HfSn3O8 in Pmmm / HSE06@PBE / theoretical maximum bandgap in the neighbourhood of the Fermi energy: 3.432 eV / theoretical E_LUMO − E_HOMO: 3.432 eV
Ge₃Sc₆Sb₆As₂Te₁₉ in P31m, two widely spaced dopants / rVV10 / theoretical maximum bandgap in the neighbourhood of the Fermi energy: 0.297 eV / theoretical E_LUMO − E_HOMO: 0.000 eV
PtS in P42/mmc, under -0.75% of biaxial strain in the (001) plane / PBE0@PBE / theoretical maximum bandgap in the neighbourhood of the Fermi energy: 2.196 eV / theoretical E_LUMO − E_HOMO: 2.196 eV; vs experiment: unstrained PtS (P42/mmc): optical gap 0.8 eV (300 K, direct)
HfSiO₄ in F-43m, neutral oxygen vacancy, 24-atom simulation cell / PBE0@PBE / theoretical maximum bandgap in the neighbourhood of the Fermi energy: 5.314 eV / theoretical E_LUMO − E_HOMO: 5.314 eV; vs experiment: undoped HfSiO4 (amorphous): band gap 6.0 eV
zinc-blende BP, neutral phosphorus-on-boron antisite defect, 54-atom simulation cell / GFN1-xTB (tight binding) / theoretical maximum bandgap in the neighbourhood of the Fermi energy: 1.207 eV / theoretical E_LUMO − E_HOMO: 0.047 eV; vs experiment: undoped BP (F-43m): band gap 2.0 eV (298 K)
ZnO in I4/mmm, under -0.8% of biaxial strain in the (001) plane / PBEsol / theoretical maximum bandgap in the neighbourhood of the Fermi energy: 0.791 eV / theoretical E_LUMO − E_HOMO: 0.791 eV; vs experiment: unstrained ZnO (hexagonal, P63mc): band gap 3.3 eV
InGaAl4N6 in Cm / PBE0+D3(BJ)-ATM / theoretical maximum bandgap in the neighbourhood of the Fermi energy: 4.329 eV / theoretical E_LUMO − E_HOMO: 4.329 eV
SiGe₅C₆ in P31m, aluminum at the germanium position (site 2 of 3), 20% Al doping / r²SCAN / theoretical maximum bandgap in the neighbourhood of the Fermi energy: 0.285 eV / theoretical E_LUMO − E_HOMO: 0.000 eV
Ba2ZrTiO6 in Fm-3m / r2SCAN+rVV10 / theoretical maximum bandgap in the neighbourhood of the Fermi energy: 2.826 eV / theoretical E_LUMO − E_HOMO: 2.826 eV; vs experiment: Ba2ZrTiO6 (alloy, Pm-3m): band gap 3.3 eV (diffuse reflectance)
Mg2CdZnS4 in Pm, Sb substituting for S (next to 3 Mg and 1 Zn), 1 in 16 / PBE0 / theoretical maximum bandgap in the neighbourhood of the Fermi energy: 1.282 eV / theoretical E_LUMO − E_HOMO: 0.000 eV / maximum atom-resolved spin moment: 0.331 μB
Sc3AlN4 in C2/m / HSE06 / theoretical maximum bandgap in the neighbourhood of the Fermi energy: 1.347 eV / theoretical E_LUMO − E_HOMO: 1.347 eV
Hf₂SnS₆ in P-3m1, bromine at the sulfur position (site 3 of 3), 1 of 24 replaced / r2SCAN+D3(BJ) (remark: doubtful) / theoretical maximum bandgap in the neighbourhood of the Fermi energy: 1.263 eV
GeSiO4 in Cmmm, B substituting for Si, 1 in 4 / HSE06 / theoretical maximum bandgap in the neighbourhood of the Fermi energy: 3.572 eV / theoretical E_LUMO − E_HOMO: 0.168 eV / net spin magnetisation per cell: 0.997 μB / maximum atom-resolved spin moment: 0.296 μB
ordered Zn₀.₂₅Cd₀.₇₅O in P-43m / HSE06+D3(BJ)-ATM / theoretical maximum bandgap in the neighbourhood of the Fermi energy: 1.202 eV / theoretical E_LUMO − E_HOMO: 1.202 eV; vs experiment: Zn0.25Cd0.75O (alloy, Fm-3m): optical gap 2.8 eV
Mo4S3Se4Te in Cm / HSE06@PBE / theoretical maximum bandgap in the neighbourhood of the Fermi energy: 1.135 eV / theoretical E_LUMO − E_HOMO: 1.135 eV
CsAlO₂ in Fd-3m, neutral oxygen vacancy, 32-atom simulation cell / HSE06@PBE / theoretical maximum bandgap in the neighbourhood of the Fermi energy: 4.189 eV / theoretical E_LUMO − E_HOMO: 4.189 eV